zinc-blende BN, pressurized to 4.5 GPa
functional: GW (G0W0@PBE)
calculated minimum direct energy gap: 11.11 eV
lab value: BN (hexagonal (layered), P63/mmc): smallest direct gap = 6.42 eV (film, 300 K, photocurrent excitation spectroscopy)